Calculated properties

When Ca2MnBiO6 (space group C2/m) (uniaxial strain ∥ [010]: -2.4%) is calculated with v2-sregTM, the net magnetization is 0.30 μ_B/atom.
We ran HSE03 on Zr2PtS2Se4 (space group P3m1) and found that its calculated min. direct gap is 1.064 eV.
We ran PBEsol on HgMg4Se2Te3 (space group R3m) and found that its mean atomic volume is 30.7 Å³/atom.
We ran r2SCAN on Y2Co4In3 (space group P-3m1) and found that its net magnetization is 0.41 μ_B/atom.
When Ca2LaAg2Ga7 (space group R-3m) is calculated with SevenNet-0 (machine-learned potential), the min. optical phonon freq. at Γ (imag. as negative) is 47.02 cm-1.
We ran MACE-MPA-0 (machine-learned potential) on TaTi2C2 (space group P63/mmc) and found that its c11 is 387.9 GPa, its c12 is 113.9 GPa, its c13 is 58.97 GPa, its c33 is 254.5 GPa and its c44 is -141.2 GPa.
When Na2InBiCl6 (space group R3) is calculated with LDA, the calculated min. direct gap is 2.716 eV.
When CoRu2Sb (space group Fm-3m) (under biaxial strain of +3% in the (111) plane) is calculated with r2SCAN+rVV10, the net magnetization is 0.62 μ_B/atom.
We ran PET-OMat-S (machine-learned potential) on ordered Hg0.5Mg0.5Te (space group R3m) and found that its mean atomic volume is 35.7 Å³/atom.
When VCo4Ga3 (space group I4/mmm) is calculated with PBEsol, the DOS within ~0.4 eV of EF is 0.644 states/eV per atom, the DOS spin polarization near EF is 30.63 % and the maximum local spin moment is 0.594 μ_B.
When Na3BrI2 (space group Cc) (56% unlike-species pairs, P1 ordering) is calculated with PBEsol, the mean atomic volume is 40.4 Å³/atom.
We ran PBEsol on Fe5Co4Ni (space group P4/m) and found that its net magnetization is 2.11 μ_B/atom. In experiments on Fe5Co4Ni (alloy, Im-3m), the saturation moment per atom is 2.126 μB (300 K, VSM saturation at room temperature).
When TaPd7 (space group Fm-3m) is calculated with GFN1-xTB (tight binding), the VRH shear modulus G is 55.52 GPa, the modulus of elasticity (Hill average) is 150.0 GPa, the c11 is 219.4 GPa, the c12 is 141.4 GPa, the c44 is 70.34 GPa and the ν_VRH is 0.351.
When ZnTiGa2 (space group P4/mmm) is calculated with optB88-vdW, the heat of formation is -0.35 eV/atom.
When Ti2Ir3Ni2Al3 (space group P4mm) is calculated with PBEsol+SOC, the calculated band gap is 0.00 eV.
We ran r2SCAN on AgI3 (space group R-3m) and found that its mass density is 5.103 g/cm³, its nearest-neighbor distance averaged over all atoms is 2.966 Å, its unit cell dimension a is 4.512 Å, its c is 27.05 Å and its average distance from the I site to its first coordination shell is 3.001 Å.
We ran WC on Mg3Y3PtCuAl (space group P-6) (remark: doubtful) and found that its DOS within ~0.2 eV of EF is 0.824 states/eV per atom.
We ran PBEsol on TiNbMo2O6 (space group R3) (remark: doubtful) and found that its mean atomic volume is 10.6 Å³/atom.
We ran PBEsol on Y3Cu2Au (space group P4/mmm) and found that its DOS within ~0.2 eV of EF is 0.578 states/eV per atom.
We ran PET-OMAD-S (machine-learned potential) on ZnCN2 (space group R-3m) and found that its c44 is 7.49 GPa and its ν_VRH is 0.389.
When BiNi2GaO6 (space group R3) (under biaxial strain of -2.4% in the (11-20) plane) is calculated with HSE06, the strain perpendicular to the (11-20) plane is 2.030 %.
When BaSrLaTaO6 (space group Cm) is calculated with sX-LDA, the calculated band gap is 4.86 eV.
When Mg2GaBiO6 (space group R3) is calculated with MACE-MPA-0 (machine-learned potential), the heat of formation is -1.97 eV/atom.
When InTeS (space group P21/c) is calculated with PET-OMAD-S (machine-learned potential) (remark: doubtful: it relaxed to a cell whose proportions differ from the given one's by over 8%), the min. optical phonon freq. at Γ (imag. as negative) is 15.71 cm-1.